When wurtzite magnesium selenide (space group P63mc) (-1.2% biaxial strain in the (10-10) plane) is calculated with evGW0@PBEsol, the calculated direct band gap is 4.277 eV. In the lab, unstrained MgSe (zinc blende, F-43m) shows a band gap of 4.05 eV (300 K).

We ran DFT-LDA on Ba2PdO4 (space group Cmmm) and found that its atomic volume is 18.7 Å³/atom.

We ran DFT (PBEsol) on Rb2AuI (space group Fm-3m) and found that its E_form is -0.85 eV/atom.

We ran DFT (PBEsol) on Na2HOBr (space group P21/m) and found that its calculated E_gap is 3.42 eV.

When Au2ZnSb (space group R3m) is calculated with rev-vdW-DF2, the atomic volume is 20.8 Å³/atom.

When CdSiN2 (space group I-42d) (+1.2% biaxial strain in the (001) plane) is calculated with DFT-LDA (remark: without LO-TO splitting), the maximum zone-center phonon frequency (no LO-TO splitting) is 904 cm^-1.

We ran DFT (PBEsol) on Cd2Mg2SSe3 (space group P3m1) and found that its E_form is -0.92 eV/atom.

We ran PET-OMat-S (machine-learned potential) on monoclinic zirconium dioxide (space group P21/c) (-1.2% uniaxial strain along [010]) and found that its atomic volume is 12.0 Å³/atom. In experiments on unstrained ZrO2 (P21/c), the volume is 11.73 Å³/atom (298 K, diffraction).

When PdGa3 (space group Cmcm) is calculated with DFT (PBEsol) (remark: doubtful: it relaxed to a cell whose proportions differ from the given one's by over 8%), the E_form is -0.27 eV/atom.

We ran DFT-LDA on 1T-SnSe2 (space group P-3m1) (remark: without LO-TO splitting) and found that its maximum zone-center phonon frequency (no LO-TO splitting) is 245 cm^-1.

When Rh2O3(II)-type indium(III) oxide is calculated with PBE0-1/3, the calculated direct band gap is 4.107 eV. Experiment gives In2O3 (cubic, Ia-3) a band gap of 2.8 eV.

When cubic magnesium silicide (-2% biaxial strain in the (111) plane) is calculated with SevenNet-0+D3(BJ) (machine-learned potential), the E_strained − E_unstrained is 5.707 meV per atom and the direction-averaged in-plane stress σip (positive for tension) is -2.279 GPa.

When Pd3Sn (space group I4/mmm) (on the lattice of Ni3Sn) is calculated with DFT (r2SCAN), the ρph(300 K) in the ab plane is 2.919 uOhm cm, the phonon-induced electrical resistivity in the c direction at room temperature is 1.661 uOhm cm, the electron-phonon coupling constant λ is 0.114 and the mean free path of electrons at room temperature is 41.47 nm.

When TiPtCu (space group P-6m2) is calculated with DFT (PBEsol), the calculated E_gap is 0.00 eV.

We ran DFT (r2SCAN) on Na2CsNbO4 (space group I-42m) (-3% biaxial strain in the (001) plane, other dimensions held) and found that its E_strained − E_unstrained is 12.99 meV per atom and its direction-averaged in-plane stress σip (positive for tension) is -4.191 GPa.

When Mn2CuGe (space group P4/mmm) is calculated with DFT (PBEsol) (remark: without LO-TO splitting), the maximum zone-center phonon frequency (no LO-TO splitting) is 293 cm^-1.

When Al3As2Sb (space group I-4m2) (+0.75% biaxial strain in the (110) plane) is calculated with DFT (PBEsol), the lowest zone-center optical phonon frequency (negative if imaginary) is 68.23 cm^-1, the direction-averaged lattice contribution to the thermal conductivity at room temperature is 33.77 W/m-K, the basal-plane (⊥ c) lattice thermal conductivity at room temperature is 38.32 W/m-K and the directionally averaged lattice thermal conductivity at room temperature without isotope scattering is 34.20 W/m-K.

We ran vdW-DF2 on 1T-PtSe2 (space group P-3m1) (+1.5% uniaxial strain along [11-20]) and found that its density of electronic states g(E) within roughly 0.2 eV on either side of the Fermi level is 0.112 states/eV per atom, its E_strained − E_unstrained is 1.634 meV per atom and its uniaxial normal stress (compression negative) is 1.221 GPa.

We ran DFT (PBEsol) on ZrHfSn (space group P4/nmm) and found that its c-axis resistivity–mean free path product is 38.70 10⁻¹⁶ Ω m².

We ran SCAN+rVV10 on Ti2CB (space group P-3m1) (remark: doubtful: it includes the strain energy of another functional's geometry) and found that its E_form is -0.72 eV/atom.

We ran DFT (r2SCAN) on Zn2SSe (space group P-4m2) and found that its density ρ is 4.756 g cm⁻³, its mean nearest-neighbour distance is 2.383 Å, its a-axis lattice constant is 3.911 Å, its c is 11.04 Å and its average of the 4 shortest interatomic distances from the Zn site is 2.394 Å.

We ran hybrid DFT (HSE06) on In2GaAlN4 (space group P3m1) and found that its calculated direct band gap is 1.607 eV.

We ran rev-vdW-DF2 on Bi2InTe4Cl (space group C2/m) (remark: doubtful: it includes the strain energy of another functional's geometry) and found that its E_form is -0.34 eV/atom.

We ran DFT-LDA on AuBiW2O8 (space group I-4) (remark: doubtful: it includes the strain energy of another functional's geometry) and found that its E_form is -1.83 eV/atom.